Simulation summary

* Ta2O5 (space group Pmmn), +1% biaxial strain in the (100) plane, other dimensions held: DFT-PBEsol calculated direct gap Eg,dir 2.873 eV; vs measured: unstrained Ta2O5 (Amm2): band gap 4.0 eV (powder, diffuse reflectance)
* CdZn3S3Se (space group P3m1): DFT-PBEsol lowest zone-center optical phonon frequency (negative if imaginary) 35.39 cm-1, mean high-frequency relative permittivity 6.459, static refractive index n(0) averaged over directions 2.542
* AlGaP2 (space group #115), +3% uniaxial deformation along [100]: GFN1-xTB (tight binding) strain-induced change in total energy 5.855 meV/atom, uniaxial stress (tension positive) 2.819 GPa
* SnCdO2 (space group #129), P = 1.5 GPa: DFT-PBEsol volume per atom 19 A^3/atom
* Ga2Zn2O5 (space group #194): SevenNet-0 (machine-learned potential) (remark: without LO-TO splitting) highest-frequency Γ mode without LO–TO splitting 626 cm-1
* BiSbBr (space group #8), cell parameters taken from BiSbCl: PBE+D3(BJ) nearest-neighbor distance averaged over all atoms 2.841 Å, average first-shell bond length around the Br site 2.806 Å
* W3Zr2N5 (space group #139): DFT-PBEsol formation energy per atom -0.7 eV/atom
* θ-Ga2Cu, ε_biax = +3% in the (001) plane: PET-OMat-S (machine-learned potential) strain-induced change in total energy 8.770 meV/atom, average in-plane stress (tensile positive) 2.696 GPa
* HgS (space group P63mc), +0.75% biaxial strain in the (0001) plane: Stillinger-Weber (force field) volume per atom 25 A^3/atom; vs measured: unstrained HgS (F-43m): volume 25.05 Å³/atom (diffraction)
* V2SnGe (space group Pmmm): DFT-PBE DOS near EF (about ±0.2 eV) 0.825 states/eV per atom, average vF 3.530 10⁵ m/s
* PtTiRb4F12 (space group #164): DFT-PBE (remark: doubtful: it includes the strain energy of another functional's geometry) formation energy per atom -2.7 eV/atom
* fluorite TiO2 (space group Fm-3m): PW91 (remark: doubtful: it includes the strain energy of another functional's geometry) energy per atom referenced to the C2/m structure 307.1 meV/atom
* SnHfSr2O6 (space group #87): DFT-PBE calculated VBM–CBM gap 4.3 eV
* FeB-type titanium monosilicide (space group #62), under +2.4% shear between [100] and [010]: DFT-PBE calculated VBM–CBM gap 0.0 eV; vs measured: unstrained TiSi (Pnma): band gap 0 eV (metallic, no gap)
* Mo3TiSe4Te4 (space group #156), ε_biax = +2% in the (0001) plane: PBE+rVV10L DOS near EF (about ±0.4 eV) 0.319 states/eV per atom
* Ba2TiVS6 (space group P-3m1), +1.5% uniaxial strain along [11-20]: DFT-PBEsol ⟨ε⊥⟩ -0.368 %
* Ru2TaTi (space group #123), ε_biax = +1% in the (001) plane: DFT-r2SCAN (remark: doubtful: the average over energy may be far from the value at the Fermi level itself, and can even change the other way) DOS near EF (about ±0.2 eV) 0.747 states/eV per atom
* fluorite magnesium fluoride: vdW-DF-cx electron effective mass m* 0.49 m_0
* Zn5S4Se (space group #160), -1.5% uniaxial deformation along [11-20]: PBE+D3(BJ) electron effective mass m* 0.16 m_0
* NiPtCoMn (space group #74), ε_biax = -1% in the (001) plane: DFT-PBEsol DOS near EF (about ±0.2 eV) 1.221 states/eV per atom, spin polarization ratio near the Fermi energy -3.53 %, maximum spin magnetic moment on a single atom 2.947 μ_B, strain-induced change in total energy 3.972 meV/atom, average in-plane stress (tensile positive) -4.603 GPa
* Ti2ZrPb3O9 (space group #99), ε_biax = +2.25% in the (001) plane: MACE-MPA-0 (machine-learned potential) volume per atom 14 A^3/atom
* TiAl4C4 (space group #164): RPBE DOS near EF (about ±0.4 eV) 0.148 states/eV per atom
* V6GeSi (space group #200), -1.2% uniaxial deformation along [001]: DFT-PBE volume per atom 13 A^3/atom
* PZT 50/50 (space group #87), ε_biax = +1.6% in the (001) plane: DFT-PBEsol volume per atom 13 A^3/atom